At the DFT (PBEsol) level, Fe14AlSn [Cmmm] ((010) biaxial strain, ε = -1%) shows a net spin moment of 1.81 Bohr magnetons per atom.
At the hybrid DFT (HSE06) level, MoReTe4 [P-6m2] (remark: doubtful: the run may have ended in a false, metastable or unconverged electronic or spin state) shows a net spin moment of 0.15 Bohr magnetons per atom.
According to MS1, Co4Ni4N [I4/mmm] (+3.6% strain along [001], no Poisson relaxation) has a net spin moment of 1.02 Bohr magnetons per atom.
According to DFT (r2SCAN), Zn2VSe4 [I-4] (+2.4% biaxial strain in the (001) plane, other dimensions held) has a net spin moment of 0.14 Bohr magnetons per atom.
According to DFT-LDA, FeCoPt [P63/mmc] has a net spin moment of 1.60 Bohr magnetons per atom.
At the DFT (r2SCAN) level, VSe [P63/mmc] (+2.4% biaxial strain in the (10-10) plane) (remark: not the ground state) shows a net spin moment of 1.50 Bohr magnetons per atom.
At the hybrid DFT (HSE06) level, Li3GdSb2 [P-3m1] (in the Li3AcSb2 lattice) shows a net spin moment of 1.17 Bohr magnetons per atom.
According to DFT (r2SCAN), Fe6GaTl [P4/mmm] has a net spin moment of 1.92 Bohr magnetons per atom.
According to hybrid DFT (HSE06), CrAu2 [I4/mmm] has a net spin moment of 0.00 Bohr magnetons per atom.
According to DFT (r2SCAN), UIrAl [P-62m] has a net spin moment of 0.68 Bohr magnetons per atom. In the lab, it shows a net moment of 0.32 μB/atom (at a low temperature, by magnetisation measurements, on a single crystal).
At the rVV10+SOC level, MnB2 [P6/mmm] (+2.4% uniaxial strain along [0001]) shows a net spin moment of 0.00 Bohr magnetons per atom. In experiments on unstrained MnB2 (AlB2 type, P6/mmm), the saturation moment per atom is 0.0633 μB.
At the DFT (r2SCAN) level, Co3Pt2Cu [C2/m] ((001) biaxial strain, ε = -2.25%) shows a net spin moment of 1.04 Bohr magnetons per atom.
According to rVV10, NiOF3 [C2/m] has a net spin moment of 0.40 Bohr magnetons per atom.
According to hybrid DFT (HSE06), ordered MnSe0.5Te0.5 [Pmmn] ((001) biaxial strain, ε = +3%) (remark: not the ground state) has a net spin moment of 2.50 Bohr magnetons per atom.
According to DFT (PBEsol), FeCo3Si2 [C2/m] (pressurized to 7.5 GPa) has a net spin moment of 0.65 Bohr magnetons per atom.
At the vdW-DF2 level, Sc2CrNi9 [P4/mmm] shows a net spin moment of 0.09 Bohr magnetons per atom.